Computed values

GLLB-SC predicts that ordered Mg$_{0.5}$Zn$_{0.5}$O (space group R$\bar{3}$m) (+2% biaxial strain in the (0001) plane, other dimensions held) has a computed smallest direct gap of 4.634 eV. In experiments on Mg0.5Zn0.5O (alloy, P63mc), the band gap is 4.5 eV (film).

HSE06@PBE gives ordered Sn$_{0.5}$Ge$_{0.25}$Si$_{0.25}$O$_2$ (space group C2) (+1.5% biaxial strain in the (100) plane, other dimensions held) a computed smallest direct gap of 4.465 eV.